DFT results

compound; space group; case; experiment; method; remark; calculated Eg^dir [eV]
GeSi3; R3m; -; -; HSE06@PBE; -; 1.791
(100) θ-aluminium oxide surface; No. 12; t_film = 17.4 Å; bulk Al2O3 (α, R-3c): band gap = 8.8 eV (direct); PBE; -; 4.462
rock-salt PbTe; Fm-3m; (110) surface, 4.6 Å film; bulk PbTe (rocksalt, Fm-3m): smallest direct gap = 0.32 eV (300 K); PBE; -; 1.303
ScAl3N4; P3m1; (11-20) surface, 4.8 Å film; -; r2SCAN; -; 2.349
MoWSe₃Te; No. 26; -; -; PBE+D3(BJ); -; 1.005
NaNbO3; R3c; (11-20) surface, 11.0 Å film; bulk NaNbO3 (Pbcm): smallest direct gap = 4.45 eV (295 K, spectroscopic ellipsometry); HSE06@PBE; -; 4.418
Be₃MgO₄; No. 8; -; -; r2SCAN; -; 6.255
ScN; -; (001) film, about 14 Å thick, with In for the outermost Sc; -; HSE03; doubtful: the step to a band edge, which was taken from another method's bands, may not hold here; 1.068
Ga₃TeSe₂; No. 8; freestanding sheet, 2 monolayers; -; PBE0@PBE; -; 2.576
(112̄0) GaInAsBi surface; No. 156; t_film = 6.5 Å; -; HSE03; -; 1.234
(001) rock-salt zinc(II) oxide surface; -; t_film = 8.5 Å; bulk ZnO (wurtzite, P63mc): band gap = 3.37 eV (bulk); PBEsol; -; 2.207
(010) BiSbTe₄ surface; No. 12; t_film = 9.2 Å; -; PBE; doubtful: the gap is so narrow that the bands may be crossed or inverted; 0.132
(112̄0) ordered Cd₀.₅Hg₀.₅Se surface; No. 156; t_film = 4.4 Å; -; PBE; -; 1.713
epsilon-indium monoselenide; -; freestanding sheet, 2 monolayers; InSe (P-6m2): optical gap = 1.9 eV (film, 2 layers, 300 K, photoluminescence); r2SCAN+rVV10; -; 1.467
AgBi2S3Br; P21/m; (010) surface, 6.0 Å film; -; HSE06@PBE; -; 1.937
(112̄0) ordered Cd₀.₅Zn₀.₅S surface; No. 160; t_film = 9.8 Å; -; HSE06; -; 3.066
Pb4TeSSe2; P4mm; (110) surface, 12.3 Å film; -; HSE06; -; 1.268
(001) diamond cubic silicon surface; No. 227; hydrogen-terminated film, 10.9 Å thick; bulk Si (Fd-3m): smallest direct gap = 3.48 eV; HSE06@PBE; -; 1.837
(110) zinc-blende indium(III) nitride surface; -; t_film = 5.4 Å; bulk InN (zincblende, F-43m): band gap = 0.61 eV (direct); HSE06; -; 1.450
brookite TiO2; Pbca; -; band gap = 3.2 eV (brookite); PBEsol; -; 2.295
(110) cubic mercuric telluride surface; No. 216; t_film = 11.5 Å; bulk HgTe (zincblende, F-43m): band gap = 0.0 eV (298 K, zero-gap, direct); HSE06; -; 1.007
SnSiO4; -; (010) film, about 9 Å thick ({100} on the underlying tetragonal axes); -; PBEsol; -; 1.995
Ge2SSe; P21/m; sheet, 1 layer; bulk Ge2SSe (alloy, Pnma): smallest direct gap = 1.38 eV (polarised absorption and photoreflectance); HSE06@PBE; -; 1.907
(112̄0) ordered Mg₀.₅Hg₀.₅S surface; No. 160; t_film = 4.1 Å; -; HSE06@PBE; -; 3.842
ZnHg₂CdS₄; No. 8; -; -; HSE06@PBE; -; 1.216
ScLuO3; C2/m; (001) surface, 17.6 Å film; -; PW91; -; 3.922
(101) bct carbon surface; No. 139; hydrogen-terminated film, 4.3 Å thick; bulk C (diamond, Fd-3m): smallest direct gap = 7.3 eV (298 K); HSE06; -; 4.635
(010) ordered Ga₀.₇₅Al₀.₂₅N surface; No. 8; t_film = 6.3 Å; Ga0.75Al0.25N (alloy, P63mc): band gap = 3.95 eV (film, 106 nm, 300 K, spectroscopic ellipsometry); PBEsol; -; 2.072
(110) rock-salt lithium chloride surface; No. 225; t_film = 9.0 Å; bulk LiCl (NaCl structure, Fm-3m): band gap = 9.4 eV; rSCAN; -; 5.711
(110) zinc-blende ZnSe surface; No. 216; t_film = 8.0 Å; bulk ZnSe (F-43m): band gap = 2.67 eV (300 K, direct); r2SCAN; -; 2.428
AlGa₂As₃; No. 156; -; -; GLLB-SC; -; 1.036
AlGaIn₂N₄; No. 156; -; -; HSE06@PBE; -; 1.535